DFT results

## B2 ScAg [Pm3̄m]
BLYP results
cell volume per atom: 21.1 Å^3/atom
observed: volume 19.86 Å³/atom (diffraction)

## spinel cobalt(II,III) oxide
HSE results
cell volume per atom: 9.3 Å^3/atom
observed: volume 9.43 Å³/atom (296 K, diffraction)

## TiRh3 [Pm-3m]
revPBE+D3 results
cell volume per atom: 13.6 Å^3/atom
observed: volume 13.96 Å³/atom (diffraction)

## tetragonal cesium superoxide
BEEF-vdW results
cell volume per atom: 26.0 Å^3/atom
observed: volume 24.55 Å³/atom (diffraction)

## rock-salt rubidium fluoride [Fm3̄m]
HSE results
cell volume per atom: 23.1 Å^3/atom
observed: volume 22.43 Å³/atom (diffraction)

## C15 lanthanum dialuminide
PBE+D3 results
cell volume per atom: 21.6 Å^3/atom

## NaAsS₂ [P2₁/c]
HSEsol results
cell volume per atom: 22.7 Å^3/atom
observed: volume 23.00 Å³/atom (diffraction)

## Heusler Rh2CuSn [Fm-3m]
GGA-PBE results
cell volume per atom: 15.0 Å^3/atom
observed: volume 14.51 Å³/atom (diffraction)

## Hf₃Si₂ [P4/mbm]
vdW-DF3-opt2 results
cell volume per atom: 17.8 Å^3/atom

## ErPdSb [F-43m]
SCAN results
cell volume per atom: 22.5 Å^3/atom

## Ba₂YInSe₅ [Cmc2₁]
rVV10 results
cell volume per atom: 30.7 Å^3/atom
observed: volume 29.37 Å³/atom (153 K, diffraction)

## L12 ThRh₃
GGA-PBE results
cell volume per atom: 17.6 Å^3/atom
observed: volume 18.17 Å³/atom (diffraction)